First-principles data

K₂PdHg₂Cl₈ in C2/m was studied in DFT (PBEsol), where its ε(0) equals 10.1.
KHgSe in C2/m was studied in DFT (PBEsol) (remark: doubtful), where its ε(0) equals 16.7.
In experiments on unstrained SnO2 (P42/mnm), the static permittivity is 13 (298 K). SnO₂ in P4₂/mnm (keeping the TiO₂ lattice) was studied in DFT (PBEsol), where its ε(0) equals 12.6.
Within DFT (PBEsol), CdZn₃S₃Se in Cm is found to have an ε(0) of 9.5.
Within DFT (PBEsol), MgCdZn₂O₄ in Pm (remark: doubtful: the k-mesh, or the interpolation on it, may be too coarse) is found to have an ε(0) of 9.8.
RbTlSc₂Te₄ in P6̄m2 was studied in DFT (PBEsol) (remark: doubtful), where its ε(0) equals 19.9.
Within DFT (PBEsol), Be6CdHgSe8 in F-43m is found to have an ε(0) of 9.8.
PbN₃Cl in P2₁/m was studied in DFT (PBEsol), where its ε(0) equals 33.8.
InAlO3 in R3c was studied in DFT (PBEsol), where its ε(0) equals 13.3.
BeHg₃S₄ in P4̄3m was studied in DFT (PBEsol) (remark: doubtful), where its ε(0) equals 19.1.
Within DFT (PBEsol), Mg₂CdZnO₄ in P3m1 (+1.2% equibiaxial strain in (0001)) (remark: doubtful) is found to have an ε(0) of 8.7.
Within DFT (PBEsol), CdBe₂ZnS₄ in P3m1 is found to have an ε(0) of 8.7.
Within DFT (PBEsol), PbTi4O9 in C2 is found to have an ε(0) of 29.5.
Cs₂UO₂Cl₄ in C2/m was studied in r2SCAN+D4, where its ε(0) equals 5.9.
In the lab, unstrained Li3N (P6/mmm) shows a static permittivity of 10.5 (in the basal plane, infrared reflectivity). Li₃N in P6/mmm (-1% equibiaxial strain in (0001)) was studied in AM05 (remark: doubtful), where its ε(0) equals 10.8.
Within r2SCAN+D3(BJ), C₁₆H₂₂Br₆F₂As₂Sn in P1̄ is found to have an ε(0) of 4.3.
Within r2SCAN+D4, C₈H₆Te₂ in P2₁/c is found to have an ε(0) of 4.2.
wurtzite MgSe in P63mc (-2.25% uniaxial strain along [1-100], other dimensions held) was studied in DFT (PBEsol), where its ε(0) equals 7.1.
In experiments on unstrained HfO2 (monoclinic, P21/c), the static permittivity is 18 (298 K, approximate). baddeleyite-type HfO₂ (-2.25% biaxial (001) strain at constant perpendicular cell length) was studied in DFT (PBEsol), where its ε(0) equals 16.0.
Li₂InGaSe₄ in I4̄2m was studied in DFT (PBEsol) (remark: doubtful), where its ε(0) equals 10.7.
Within DFT (PBEsol), SrLa2TiO6 in R-3 is found to have an ε(0) of 39.4.
Within DFT (PBEsol), LiIrS2 in P-3m1 is found to have an ε(0) of 16.2.
CsKCa₂P₂ in P4mm was studied in DFT (PBEsol), where its ε(0) equals 14.5.
Within DFT (PBEsol), NiHgC₆N₆ in Fm3̄m is found to have an ε(0) of 4.7.
Within DFT (r2SCAN), Sc2GeO5 in C2/c (+1% uniaxial strain along [010]) is found to have an ε(0) of 11.3.
Within DFT (PBEsol), Al₂PAs in Pmn2₁ (+1.2% [010] uniaxial strain) is found to have an ε(0) of 11.2.
K₂TiWN₄ in I4̄ was studied in DFT (PBEsol), where its ε(0) equals 15.5.
LiCaH₃ in Pm3̄m was studied in DFT (PBEsol), where its ε(0) equals 22.7.
Within DFT (PBEsol), BaFCl in P4/nmm is found to have an ε(0) of 8.9.
Experimentally, LaLuO3 (perovskite, Pnma) has a static permittivity of 22 (single crystal). LaLuO₃ in P3m1 was studied in DFT (PBEsol), where its ε(0) equals 21.1.
Experiment gives SiC (F-43m) a static permittivity of 9.6 (3C, 298 K). β-SiC was studied in DFT (PBEsol), where its ε(0) equals 10.4.
Within DFT (PBEsol), Ir₄As₄TeS₃ in R3 is found to have an ε(0) of 21.5.